Simulation summary

Q: What does MACE-MPA-0 (machine-learned potential) give for BaCaRu₂O₆ (space group I4̄2m) (remark: without LO-TO splitting)?
A: The top optical phonon is 582 cm⁻¹.

Q: What does DFT (LDA) give for B2 RuAl (space group Pm3̄m) (-3% uniaxial strain along [001]) (remark: without LO-TO splitting)?
A: The top optical phonon is 333 cm⁻¹.

Q: What does PET-OMAD-S (machine-learned potential) give for CdSnSeTe (space group P3m1) (on the lattice of CdZnSeTe) (remark: without LO-TO splitting)?
A: The top optical phonon is 224 cm⁻¹.

Q: What does PET-OMat-S (machine-learned potential) give for Ti₂Ru₂CN (space group I4̄m2) (remark: without LO-TO splitting)?
A: The top optical phonon is 600 cm⁻¹.

Q: What does DFT (PBEsol) give for zincblende BP (-1% uniaxial strain along [111]) (remark: without LO-TO splitting)?
A: The top optical phonon is 826 cm⁻¹.
When unstrained BP (zinc blende, F-43m) is measured, the highest zone-centre phonon is 794 cm⁻¹ (300 K, Raman scattering).

Q: What does DFT (PBEsol) give for willemite-II Si₃N₄ (-2% biaxial strain in the (001) plane) (remark: without LO-TO splitting)?
A: The top optical phonon is 942 cm⁻¹.
When unstrained Si3N4 (P63/m) is measured, the highest zone-centre phonon is 1047 cm⁻¹ (Raman).

Q: What does PET-OMat-S (machine-learned potential) give for NaCu₃Ru₂S₆ (space group C2/m) (remark: without LO-TO splitting)?
A: The top optical phonon is 425 cm⁻¹.

Q: What does PET-OMat-S (machine-learned potential) give for TiWGe2Si2 (space group Amm2) (remark: without LO-TO splitting)?
A: The top optical phonon is 312 cm⁻¹.